monoclinic HAsO3 [P21/c] | r²SCAN+rVV10 | volume 11.6 Å³ per atom
triclinic C2H8AgN2O4Re [P-1] | r²SCAN+rVV10 | volume 10.1 Å³ per atom [experimental value: volume 10.48 Å³/atom (100 K, diffraction)]
tetragonal KTl3F6 [I4/m] | DFT-r2SCAN | volume 19.1 Å³ per atom
rhombohedral CuRu3O12 [R3c] | r²SCAN+U | volume 18.6 Å³ per atom
rhombohedral BaPdAu2In4 [R-3m] | DFT-r2SCAN | volume 25.4 Å³ per atom
tetragonal AuGeAs2 [I-42d] | DFT-r2SCAN | volume 23.7 Å³ per atom
C7H5Cl2NS [P21/c] | r²SCAN+rVV10 | volume 12.8 Å³ per atom
rhombohedral K4Ce3HfS8 [R-3m] | r²SCAN+rVV10 | volume 26.3 Å³ per atom
cubic MgFe5 [F-43m] | DFT-r2SCAN | volume 13.2 Å³ per atom
Ag5Au [Cmmm] | DFT-r2SCAN | volume 17.3 Å³ per atom
monoclinic VOF [P21] | r²SCAN+U | volume 11.0 Å³ per atom
monoclinic Ti4RhIr [C2/m] | DFT-r2SCAN | volume 15.2 Å³ per atom